{"formula": "Sn3Ge3N8", "sg": "Pm", "case": "+0.75% biaxial strain in the (100) plane", "xc": "PBE", "strain energy Es [meV per atom]": 0.726, "mean in-plane normal stress in the tension-positive convention [GPa]": 1.348}
{"formula": "VNb2O7", "sg": "Cm", "xc": "r2SCAN", "maximum site-projected spin moment [Bohr magnetons]": 1.060}
{"formula": "calcium manganese nitride (CaMnN2)", "sg": "P63/mmc", "case": "(11-20)-plane biaxial strain: +0.5%", "xc": "PBE", "remark": "doubtful", "DOS within ~0.2 eV of EF [states/eV per atom]": 0.115, "spin polarization around the Fermi energy [%]": 29.56}
{"formula": "SrTaSbO6", "sg": "F-43m", "xc": "SevenNet-0+D3(BJ) (machine-learned potential)", "V/N [A^3/atom]": 13.7}
{"formula": "silicon phosphide (SiP)", "case": "two-dimensional crystal, ε_biax = -1% in plane", "xc": "LAK", "remark": "doubtful", "electron effective mass [m_0]": 0.53}
{"formula": "Mg2SnSiO6", "sg": "R3", "case": "[0001] axis strained uniaxially by +1.5%", "xc": "PBEsol", "V/N [A^3/atom]": 10.1}
{"formula": "selenium monosulfide (SeS)", "sg": "P2", "xc": "PBE", "calculated smallest valence-to-conduction band gap at the same k-point [eV]": 1.007}
{"formula": "magnesium zinc telluride (MgZn3Te4)", "sg": "Amm2", "case": "(001)-plane biaxial strain: -0.75%", "xc": "rev-vdW-DF2", "calculated electronic band gap [eV]": 1.15, "experiment": "unstrained MgZn3Te4 (alloy, F-43m): band gap = 2.4 eV (UV-vis-NIR transmittance)"}
{"formula": "hafnium titanium vanadium oxide (HfTi2VO8)", "sg": "Cm", "xc": "r2SCAN", "formation energy [eV atom⁻¹]": -3.29}
{"formula": "Heusler LuCu2In", "sg": "Fm-3m", "xc": "PBE", "DOS within ~0.2 eV of EF [states/eV per atom]": 0.321, "average electron speed at the Fermi level [10⁵ m/s]": 7.319}
{"formula": "Ge2Sb2Se5", "sg": "Cm", "xc": "LDA", "V/N [A^3/atom]": 25.0}
{"formula": "intermetallic LiCaPb2", "sg": "F-43m", "xc": "PBE", "DOS within ~0.2 eV of EF [states/eV per atom]": 0.455, "average electron speed at the Fermi level [10⁵ m/s]": 6.209}
{"formula": "chromium lead oxide (CrPbO4)", "sg": "Cmmm", "case": "(001)-plane biaxial strain: +1%", "xc": "SevenNet-l3i5 (machine-learned potential)", "strain energy Es [meV per atom]": 1.060, "mean in-plane normal stress in the tension-positive convention [GPa]": 1.381}
{"formula": "hafnium germanate (HfGeO4)", "sg": "Cmmm", "xc": "LDA", "electron effective mass [m_0]": 0.35}
{"formula": "intermetallic Fe6Co5Ni", "sg": "Pmmm", "case": "+3% [010]/[100] shear strain", "xc": "PBEsol", "⟨dNN⟩ [Å]": 2.396, "shortest center-to-vertex distance in the Co coordination polyhedron [Å]": 2.391, "distance from Co to its farthest first-shell neighbor [Å]": 2.454}
{"formula": "potassium scandium zirconium oxide (KScZr2O6)", "sg": "Pmm2", "xc": "vdW-DF2", "remark": "doubtful", "mh* (harmonic average over directions) [m_0]": 2.173}
{"formula": "Zn2PBr", "case": "two-dimensional crystal, -0.75% uniaxial strain along the shortest lattice vector", "xc": "r2SCAN+D3(BJ)", "strain energy Es [meV per atom]": 0.371, "2D uniaxial stress σ (positive in tension) [N/m]": -0.446}
{"formula": "barium calcium oxide (BaCa3O4)", "sg": "C2/m", "xc": "revTPSS", "calculated electronic band gap [eV]": 2.97}
{"formula": "aluminium selenide (Al2Se3)", "sg": "P61", "case": "same cell size and shape as Al2S3", "xc": "PBE", "calculated smallest valence-to-conduction band gap at the same k-point [eV]": 2.295, "experiment": "unstrained Al2Se3 (defect wurtzite, P63mc): band gap = 3.1 eV (300 K)"}
{"formula": "Hf2Au", "sg": "I4/mmm", "xc": "PBE", "lowest zone-centre optic mode frequency (negative when imaginary) [1/cm]": 79.78}
{"formula": "LiBiO2", "sg": "R-3m", "xc": "SevenNet-l3i5 (machine-learned potential)", "formation energy [eV atom⁻¹]": -1.33}
{"formula": "yttrium scandium nitride (YSc2N3)", "sg": "Immm", "case": "[100] axis strained uniaxially by -0.5%", "xc": "PBEsol", "lowest zone-centre optic mode frequency (negative when imaginary) [1/cm]": 157.7}
{"formula": "lead zinc selenide (PbZnSe2)", "sg": "P-6m2", "xc": "B3LYP", "remark": "doubtful: the step to a band edge, which was taken from another method's bands, may not hold here", "calculated electronic band gap [eV]": 0.94}
{"formula": "MnB2", "sg": "P6/mmm", "xc": "LDA", "DOS within ~0.4 eV of EF [states/eV per atom]": 0.313, "maximum site-projected spin moment [Bohr magnetons]": 1.970, "experiment": "ordered moment = 2.6 μB (powder, for Mn, neutron diffraction)"}